DFT results

With DD-r²SCANH, we obtain for SbS₂ in C2/m, No. 12 (+1% isotropic strain within the (001) plane) a computed band gap of 1.39 eV.
With OFR2, we obtain for AlAuTa₂ in P4/mmm, No. 123 a computed band gap of 0.00 eV.
Calculations on Sn5Ge2Si3 in Imm2 (-2.4% biaxial strain in the (100) plane) with WC yield a computed band gap of 0.00 eV.
Calculations on WMoTa₄ in Cmmm, No. 65 with HSE yield a computed band gap of 0.00 eV.
Calculations on SiSe2 in I-42d (at 1.5 GPa) with vdW-DF-C09 yield a computed band gap of 2.48 eV. In experiments on SiSe2 (phase not stated) at ambient pressure, the band gap is 2.4 eV.
Calculations on ZrTi in I4/mmm, No. 139 with r²SCAN+SOC yield a computed band gap of 0.00 eV.
Calculations on Mo3Rh2Cu3 in Amm2 with DFT-LDA yield a computed band gap of 0.00 eV.
Calculations on La3AuCu2 in P4/mmm (on the lattice of La3AuZn2) with HSE yield a computed band gap of 0.00 eV.
Calculations on Mg₂CaP₂O₈ in P-3, No. 147 with HSE yield a computed band gap of 6.80 eV.
With HISS, we obtain for ZrMo2O8 in C2/c (+1% uniaxial strain along [100]) a computed band gap of 5.05 eV.
With BLYP+SOC, we obtain for MnO₂ (manganese dioxide) in Pnnm, No. 58 (P = 4.5 GPa) (remark: doubtful: the gap is so narrow that the bands may be crossed or inverted) a computed band gap of 0.10 eV. Experiment gives MnO2 (P42/mnm) at ambient pressure a band gap of 0.26 eV (powder).
Calculations on NbVSe5 in C2 with HSE yield a computed band gap of 0.00 eV.
Calculations on CoNiB2 in Amm2 (at 4 GPa) with HSE12s yield a computed band gap of 0.00 eV.
Calculations on Hf₃S₃Se₂Te in P3m1, No. 156 (+0.75% isotropic strain within the (0001) plane) with rVV10 yield a computed band gap of 0.00 eV.
Calculations on chalcopyrite zinc tin arsenide with HSE12s yield a computed band gap of 0.85 eV. In experiments on it, the band gap is 0.73 eV (chalcopyrite, 300 K).
Calculations on Ca2RhPt3 in R-3m (+6.75% shear strain between [1-100] and [0001]) with HSE yield a computed band gap of 0.00 eV.